K2UO2(C2O4)(SO4)·3H2O (P-1): calculated and measured properties

Volume. Calculations give 12.84 Å³/atom with r2SCAN+U. Measurements give 12.84 Å³/atom (diffraction).